First-principles data

Crystal; Symmetry; Functional; Formation energy from the elements [eV atom⁻¹]; experimental value
FeMn4As4; I4/m, No. 87; DFT-r2SCAN; -0.34; -
LiTi4N4; I4/m; DFT-PBEsol; -1.65; -
MnNiO2F2; P2/c, No. 13; r2SCAN+U; -2.03; -
Tc8Bi5La3O40; P1, No. 1; r2SCANh; -1.73; -
In4LiSe5; I4/m, No. 87; DFT-r2SCAN; -0.73; -
IrPdIn2; P4/mmm; r2SCAN+rVV10; -0.36; -
Cr3Ga; Fm-3m; DFT-r2SCAN; -0.05; Cr3Ga (Pm-3n): formation enthalpy -47.1 kJ/mol (give or take 0.019, by high-temperature direct synthesis calorimetry)
Hf3Ti7O20; P2/c; DFT-HSE06; -3.31; -
ZrTe; P-6m2; DFT-r2SCAN; -1.03; -
TiFeBiSrO6; Pc, No. 7; DFT-r2SCAN; -2.44; -
Li3O2F; R-3m, No. 166; rev-vdW-DF2; -2.04; -
Ni2Al5Te2; P-3m1; r2SCAN+rVV10; -0.45; -
TiCrTc2; Fm-3m; DFT-r2SCAN; -0.23; -
ReHfK2O6; Fm-3m, No. 225; vdW-DF-cx; -2.43; -
Ti3AgN; Pm-3m; DFT-r2SCAN; -0.87; -
bismuth titanate; Aea2, No. 41; r2SCANh; -2.28; -